DFT results

Al3GaIn2S9, two-dimensional (2D) nanosheet, using the In2GaSb3S9 cell parameters
functional: PBEsol
remark: doubtful
ionization potential (IP): 6.76 eV

Co4GeSi3 [R3]
functional: PBE
unit-cell parameter a: 6.323 Å
c lattice constant: 7.804 Å
ρ: 7.240 g/cm3
nearest-neighbor distance averaged over all atoms: 2.332 Å

dicalcium germanate [P2_1/c]
functional: PBE0
computed lowest direct band-gap energy E_dir: 6.529 eV

MgO2Zn [P3m1], biaxially strained by +2% in the (0001) plane
functional: revPBE
orientationally averaged effective hole mass (harmonic average): 0.750 m₀
strain energy: 5.038 meV/atom
average in-plane stress (tensile positive): 2.884 GPa

Al3B2InN6 [P3m1]
functional: rev-vdW-DF2
computed lowest direct band-gap energy E_dir: 0.977 eV

HfO3SZr [Pmm2]
functional: MACE-MPA-0+D3(BJ) (machine-learned potential)
minimum optical phonon frequency ω_min at the Γ point (imaginary modes negative): 77.92 1/cm

Tl2SbBi [P4/mmm], at 6 GPa
functional: PBE+D3(BJ)
minimum optical phonon frequency ω_min at the Γ point (imaginary modes negative): 41.52 1/cm

MgGeC2N4 [C2/m]
functional: PET-OMAD-S (machine-learned potential)
minimum optical phonon frequency ω_min at the Γ point (imaginary modes negative): -32.74 1/cm

Ge2Pd3Pt2Sn3 [P3m1]
functional: optB86b-vdW
average DOS within approximately ±0.2 eV of the Fermi level: 0.485 states/eV per atom

ScCu2 [I4/mmm], +1.6% biaxial strain in the (001) plane
functional: LDA
minimum optical phonon frequency ω_min at the Γ point (imaginary modes negative): 152.7 1/cm

NbMo2ReS8, sheet, +1% biaxial strain in its plane
functional: GLLB-SC
computed lowest direct band-gap energy E_dir: 1.626 eV

O4Sn3Zn [R3m]
functional: LDA
minimum optical phonon frequency ω_min at the Γ point (imaginary modes negative): 38.22 1/cm

quartz-type gallium(III) phosphate, biaxially strained by +2.4% in the (0001) plane
functional: rSCAN
computed lowest direct band-gap energy E_dir: 5.046 eV
experiment: unstrained GaPO4 (P3121): band gap 7.1 eV

N5Nb2Ti3 [R-3m], biaxially strained by -1.6% in the (10-10) plane
functional: PBEsol
strain component in the direction normal to (10-10): 1.432 %

lonsdaleite elemental silicon
functional: PBE
remark: without LO-TO splitting
ω_max(Γ): 498 1/cm
experiment: highest zone-centre phonon 516 cm⁻¹ (4-layer polytype, powder, Raman at room temperature)

PtPd3GeSi3 [Pm]
functional: PET-OMat-S (machine-learned potential)
V/N: 15.6 Å^3/atom

Ge2SeTe [P2_1/m], [010]–[100] shear strain: +3.6%
functional: r2SCAN+rVV10
strain energy: 5.371 meV/atom
shearing stress: 1.841 GPa

I6ScV [P-31m]
functional: LDA
remark: doubtful: it includes the strain energy of another functional's geometry
enthalpy of formation: -1.21 eV per atom

AlAs2B [P-4m2]
functional: GW (G₀W₀@PBE)
computed energy gap: 1.32 eV

fluorite-type CoSi2 [Fm-3m], +1% uniaxial strain along [111]
functional: r2SCAN
minimum optical phonon frequency ω_min at the Γ point (imaginary modes negative): 332.8 1/cm

CrHf4N5 [I4/m]
functional: PBE
net magnetic moment μ: 0.26 μB per atom

WO2 [R3m]
functional: rev-vdW-DF2
total-energy difference E − E_P63/mmc: -0.83 meV/atom

AsBaCdF [P4/nmm]
functional: PBEsol
enthalpy of formation: -1.86 eV per atom

MnS [R-3m], on the lattice of MnSe
functional: LDA
net magnetic moment μ: 0.00 μB per atom

Ga3PSb2 [P3m1], at 3 GPa
functional: PBE
computed energy gap: 0.00 eV

FeMnNi6 [P4/mmm], uniaxial strain ∥ [001]: +0.8%
functional: PBE
unit-cell parameter a: 3.549 Å
c lattice constant: 7.172 Å
ρ: 8.511 g/cm3
nearest-neighbor distance averaged over all atoms: 2.503 Å
distance from nickel to the closest atom in its first coordination shell: 2.501 Å
distance from Ni to its farthest first-shell neighbor: 2.545 Å

InGaAl4P6 [C222], -1.5% uniaxial strain along [010]
functional: GLLB-SC
electron band mass: 0.37 m₀

Hg3S4Zn [Cm]
functional: PET-OMAD-S (machine-learned potential)
shear modulus (VRH average): 17.71 GPa
Young's modulus E in the Hill approximation: 48.43 GPa

Nb3CrC2N2 [Cm]
functional: LAK
remark: doubtful: it includes the strain energy of another functional's geometry
enthalpy of formation: -0.47 eV per atom

copper indium selenide [R3m]
functional: PBE
V/N: 25.4 Å^3/atom
experiment: CuInSe2 (I-42d): volume 24.30 Å³/atom (293 K, diffraction)

HfO8Ti2W [Cmmm]
functional: HSEsol
maximum atom-resolved spin moment: 0.603 μ_B

Al2BaO6Zr [P4/mmm], under an applied pressure of 5 GPa
functional: MACE-MPA-0 (machine-learned potential)
V/N: 10.6 Å^3/atom